DFT results

According to SevenNet-l3i5 (machine-learned potential), PdAu [R-3m, rhombohedral] (+1.5% equibiaxial strain in (0001)) has a volume of 17 Å3/atom.
At the PBE level, Tb2PdNi2 [P4/mbm, tetragonal] shows a volume of 19 Å3/atom.
As measured, unstrained V5B2Si (I4/mcm) has a volume of 11.38 Å³/atom (diffraction). At the r2SCAN level, V5B2Si T2 phase (+1.6% equibiaxial strain in (100)) shows a volume of 11 Å3/atom.
Experiment gives unstrained Cu (Fm-3m) a volume of 11.49 Å³/atom (180 K, diffraction). At the PET-OMat-S (machine-learned potential) level, fcc Cu (uniaxial strain ∥ [110]: -0.8%) shows a volume of 12 Å3/atom.
At the r2SCAN level, Li2PdIn [F-43m, cubic] shows a volume of 16 Å3/atom.
According to LDA, SnSi4C3Ge2 [R3m, rhombohedral] (pressurized to 8 GPa) has a volume of 14 Å3/atom.
According to PBE, ordered InP0.2Sb0.8 [R3m, rhombohedral] (uniaxial strain ∥ [0001]: -1.5%) has a volume of 34 Å3/atom.
As measured, unstrained CaMoO4 (I41/a) has a volume of 12.99 Å³/atom (298 K, diffraction). According to PBEsol, scheelite-type CaMoO4 (-1% equibiaxial strain in (001)) has a volume of 13 Å3/atom.